Experiment gives PdLaO3 (Pnma) a volume of 12.86 Å³/atom (diffraction). With r²SCAN, we obtain for rhombohedral PdLaO3 (R-3c, #167) a volume of 12.8 Å³/atom. Calculations on ZrFe2CP (Cmcm) with r²SCAN yield a volume of 12.1 Å³/atom. Calculations on cubic CeCs2I6 (Fm-3m, #225) with r2SCAN+rVV10 yield a volume of 45.8 Å³/atom. Calculations on orthorhombic GaCoFeMn (Pmmm, #47) with r²SCAN yield a volume of 12.4 Å³/atom. With r²SCAN, we obtain for hexagonal NbCs3F8 (P6_3mc, #186) a volume of 20.1 Å³/atom. Calculations on rhombohedral Rh4FeGe2 (R-3m, #166) with r²SCAN yield a volume of 14.4 Å³/atom. With r²SCAN, we obtain for tetragonal In3YLa2 (P4/mmm, #123) a volume of 29.4 Å³/atom. Calculations on orthorhombic AlCu2 (Cmcm, #63) with r²SCAN yield a volume of 12.3 Å³/atom. Calculations on rhombohedral ZnNi2CoSc4 (R-3m, #166) with r²SCAN yield a volume of 16.4 Å³/atom. Calculations on orthorhombic Zn6Ag5Mg (Immm, #71) with r²SCAN yield a volume of 15.7 Å³/atom. With r²SCAN, we obtain for TiNb14Mo (Cmmm) a volume of 17.8 Å³/atom. Calculations on Gd2Cu2Cd (P4/mbm) with r²SCAN yield a volume of 21.5 Å³/atom.